## NbSn2Se3S3 (space group R3)
PBEsol+DMFT results
maximum dynamically screened moment of a d shell in the paramagnetic state: 0.136 μB
highest instantaneous on-site magnetic moment of the d electrons: 1.669 μB
mass enhancement m*/m: 1.065

## FeMn2Si2 (space group Immm), in the FeTi2Si2 lattice
HSE results
calculated band-gap energy: 0.00 eV

## 2H-barium nickelate
GGA-PBEsol results
atomic volume: 12.9 Å³/atom
experiment: volume = 13.20 Å³/atom (diffraction)

## ordered Hf0.75Ti0.25P (space group P-3m1)
r²SCAN results
atomic volume: 17.3 Å³/atom

## BaMoSe3 (space group Pm-3m)
GGA-PBEsol results
compression modulus: 80 GPa

## MoCo4Al5 (space group P4/mmm), -3% biaxial strain in the (100) plane
GGA-PBEsol results
atomic volume: 11.7 Å³/atom

## ordered Hf0.5Zr0.5O2 (space group Cmmm), +2.25% [100]/[001] shear strain
TPSS results
calculated min. direct gap: 3.897 eV

## GaP5 (space group Cc), under an applied pressure of 6 GPa
SOGGA results
calculated band-gap energy: 0.00 eV

## C28H20F4N6 (space group P21/m), under an applied pressure of 3 GPa
PET-OMAD-S+D3(BJ) (machine-learned potential) results
min. optical phonon freq. at Γ (imag. as negative): -65.50 cm-1

## TiNb11 (space group Immm)
GGA-PBEsol results
density of states N(E) averaged over approximately EF ± 0.4 eV: 1.431 states/eV per atom

## HfAlGe (space group Cmcm), -1.5% biaxial strain in the (001) plane
DFT-LDA results
density of states N(E) averaged over approximately EF ± 0.2 eV: 0.422 states/eV per atom
energy relative to the unstrained structure: 4.015 meV per atom
avg. in-plane stress (+ = tension): -2.494 GPa

## Co2PtMn (space group Pmmm)
PET-OMat-S (machine-learned potential) results
remark: not the ground state
min. optical phonon freq. at Γ (imag. as negative): 129.7 cm-1

## ThPb (space group I41/amd)
MVS results
calculated band-gap energy: 0.00 eV

## Mg3Lu4Al (space group P4/mmm), biaxially strained by +1.2% in the (001) plane
r²SCAN results
atomic volume: 24.7 Å³/atom

## Ca3Mg3In2Ga (space group P-62m)
GGA-PBEsol results
remark: without LO-TO splitting
maximum zone-center phonon frequency (no LO-TO splitting): 214 cm-1

## La2ScFeO6 (space group P-6m2)
SevenNet-0 (machine-learned potential) results
min. optical phonon freq. at Γ (imag. as negative): 56.57 cm-1

## PbCu2GeO4 (space group I222)
GGA-PBEsol results
CBM effective mass: 1.17 m_e

## Sr2Au6In (space group Fm-3m), under an applied pressure of 1 GPa
r²SCAN-L results
atomic volume: 24.1 Å³/atom

## Cd3BeSe4 (space group R3m)
r²SCAN results
elastic Debye temperature θD: 196.1 K

## LiBeP (space group P63/mmc)
MACE-MPA-0 (machine-learned potential) results
ΔHf: -0.54 eV per atom

## CoSbTe (space group Pmn21), in the IrSbTe lattice
r²SCAN results
avg. NN distance rNN: 2.625 Å
average distance from the Co site to its 6 nearest neighbors: 2.648 Å

## Cr2NbVO8 (space group Pmmm)
DFT-LDA results
atomic volume: 9.8 Å³/atom

## NaAu3HfTe4 (space group P-43m), (001) plane strained biaxially by +3.6%, remaining dimensions unchanged
TASK results
calculated band-gap energy: 0.93 eV

## TiNi6Ge (space group P4/mmm)
r²SCAN results
density of states N(E) averaged over approximately EF ± 0.2 eV: 0.455 states/eV per atom
arithmetic mean of the Voigt and Reuss shear moduli: 100.1 GPa
Hill-averaged Young's modulus: 259.7 GPa
single-crystal elastic constant C11: 306.6 GPa
single-crystal elastic constant C12: 165.1 GPa
single-crystal elastic constant C13: 171.8 GPa

## Sc6AlN7 (space group I4/mmm)
r²SCAN results
length of lattice vector a: 3.162 Å
unit-cell edge length c: 31.04 Å
D_calc: 4.224 g/cm^3
avg. NN distance rNN: 2.167 Å

## K2NiF4-type barium orthostannate, +2% [110] uniaxial strain
GGA-PBEsol results
median optical excitation energy: 8.026 eV
energy relative to the unstrained structure: 2.751 meV per atom
uniaxial tensile stress (negative in compression): 2.857 GPa

## IrPtNi2Si5 (space group Imm2)
SevenNet-l3i5 (machine-learned potential) results
ΔHf: -0.43 eV per atom

## CoFe (space group R-3m)
DFT-LDA results
density of states N(E) averaged over approximately EF ± 0.2 eV: 1.888 states/eV per atom
mean magnitude of the group velocity on the Fermi surface: 2.445 10⁵ m/s
spin polarization P close to the Fermi level: 16.28 %
highest spin moment of any atom: 1.734 μB
experiment: CoFe (Pm-3m): ordered moment = 2.9 μB (for Fe, ordered alloy, neutron diffraction and magnetometer)

## GaSnBi (space group I4mm), biaxially strained by +0.5% in the (100) plane
HSE results
atomic volume: 25.7 Å³/atom

## Sr2TeI2 (space group R-3m)
PBEsol+D3(BJ) results
CBM effective mass: 0.57 m_e

## americium dibromide (space group P21/c)
PBEsol+U+SOC results
highest spin moment of any atom: 6.833 μB
magnitude of the largest atomic orbital magnetic moment: 0.157 μB

## ordered K1.5Rb1.5H2Cl (space group C2)
GGA-PBEsol results
compression modulus: 14 GPa